Crystal & Space group & System & Theory & Remark & Result & measured \\
\hline
LaY2In & P4/mmm & - & PBEsol & - & lowest zone-center optical phonon frequency (negative if imaginary) 76.59 cm^-1 & - \\
rhombohedral In3Al2As5 & R3m & - & PBEsol & - & formation energy from the elements -0.3 eV atom⁻¹ & - \\
Pd3Zn & I4/mmm & - & r2SCAN & - & atomic volume 15 Å^3/atom & - \\
CsYTe2 & P-3m1 & - & HSE06 & - & theoretical E_gap 2.1 eV & - \\
HfO2 & Pbcn & - & PBEsol & - & theoretical direct band gap 4.702 eV & HfO2 (monoclinic, P21/c): smallest direct gap 5.61 eV (powder, 300 K, diffuse reflectance) \\
tetragonal Li4IClBr2 & I-4 & - & PBEsol & without LO-TO splitting & highest phonon wavenumber at q = 0 (without LO–TO splitting) 369 cm^-1 & - \\
orthorhombic SrO2 & Immm & on the lattice of CaO2 & MACE-MPA-0 (machine-learned potential) & without LO-TO splitting & highest phonon wavenumber at q = 0 (without LO–TO splitting) 891 cm^-1 & unstrained SrO2 (I4/mmm): highest zone-centre phonon 865 cm⁻¹ (powder, Raman) \\
tetragonal Hf2Ti2O & P4/mmm & -1% uniaxial strain along [110] & PET-OMAD-S (machine-learned potential) & - & atomic volume 16 Å^3/atom & - \\
tetragonal SrPbP & P4/nmm & at 1.5 GPa & HSE06 & - & theoretical E_gap 0.0 eV & - \\
tetragonal InAl3P2As2 & P-4m2 & +1% uniaxial strain along [110] & mTASK & - & theoretical direct band gap 2.451 eV & - \\
tetragonal LiAg3I4 & I-42m & - & PET-OMAD-S (machine-learned potential) & without LO-TO splitting & highest phonon wavenumber at q = 0 (without LO–TO splitting) 272 cm^-1 & - \\
Ca2ZnGa & Fm-3m & - & WC & without LO-TO splitting & highest phonon wavenumber at q = 0 (without LO–TO splitting) 195 cm^-1 & - \\
tetragonal Y2ScInO & P4/mmm & - & SevenNet-l3i5 (machine-learned potential) & - & atomic volume 21 Å^3/atom & - \\
tetragonal LaPtAs & I41md & - & r2SCAN & - & theoretical E_gap 0.0 eV & - \\
tetragonal AgInS2 & P-4m2 & - & BEEF-vdW & - & theoretical direct band gap 0.327 eV & AgInS2 (tetragonal chalcopyrite, I-42d): band gap 1.87 eV \\
monoclinic YWN3 & Pm & -1.2% biaxial strain in the (001) plane & PBEsol & - & theoretical E_gap 0.6 eV & - \\
orthorhombic CdTa2O6 & Imm2 & - & PBEsol & without LO-TO splitting & highest phonon wavenumber at q = 0 (without LO–TO splitting) 923 cm^-1 & - \\
rhombohedral HfSeH2 & R-3m & -3% biaxial strain in the (0001) plane & MACE-MPA-0+D3(BJ) (machine-learned potential) & without LO-TO splitting & highest phonon wavenumber at q = 0 (without LO–TO splitting) 1459 cm^-1 & - \\
tetragonal SrPdAuSi2 & I-4m2 & +2.4% uniaxial strain along [110] & r2SCAN & - & atomic volume 19 Å^3/atom & - \\
trigonal Al6As5Sb & P3m1 & - & PET-OMat-S+D3(BJ) (machine-learned potential) & - & G_H 36.89 GPa; Hill-averaged Young's modulus 93.69 GPa; elastic stiffness constant C11 122.3 GPa; elastic stiffness constant C12 42.03 GPa; elastic stiffness constant C13 36.26 GPa; elastic stiffness constant C33 137.6 GPa & - \\
tetragonal Al4SbAsBi2 & I-4 & on the lattice of Ga4SbAsBi2 & PBEsol & without LO-TO splitting & highest phonon wavenumber at q = 0 (without LO–TO splitting) 340 cm^-1 & - \\
tetragonal PbGe4C & I-4m2 & at 3 GPa & LDA & without LO-TO splitting & highest phonon wavenumber at q = 0 (without LO–TO splitting) 490 cm^-1 & - \\
Li2In & I4/mmm & - & AM05 & - & DOS within ~0.2 eV of E_F 0.264 states/eV per atom; avg. Fermi velocity v_F 9.918 10⁵ m/s & - \\
trigonal RuCoNiAl3 & P3m1 & - & PBEsol & - & formation energy from the elements -0.6 eV atom⁻¹ & - \\